DFT results

rev-vdW-DF2 predicts that hexagonal diamond (carbon) (relaxed from the hexagonal diamond structure) has a V/N of 5.7 Å^3/atom. Experiment gives it a volume of 5.56 Å³/atom (diffraction).

r²SCAN gives InYOSe2 in P4/nmm a V/N of 21.2 Å^3/atom.

LDA gives TiIr3 in R-3m a V/N of 13.8 Å^3/atom. In the lab, TiIr3 (Pm-3m) shows a volume of 14.21 Å³/atom (diffraction).

r²SCAN gives Ga3BP4 in P-4m2 a V/N of 17.9 Å^3/atom.

PET-OMat-S (machine-learned potential) gives Al2GaFe3 in P4/mmm ((001)-plane biaxial strain: -3.6%) a V/N of 11.8 Å^3/atom.

r²SCAN gives RhCoNb10 in C2/m ((100)-plane biaxial strain: +1.5%) a V/N of 17.2 Å^3/atom.

GGA-PBEsol gives ZrYF6 in Fm-3m (uniaxially strained by +1% along [110]) a V/N of 19.4 Å^3/atom.

r2SCAN+SOC gives Li3ClIBr in Cc a V/N of 25.8 Å^3/atom.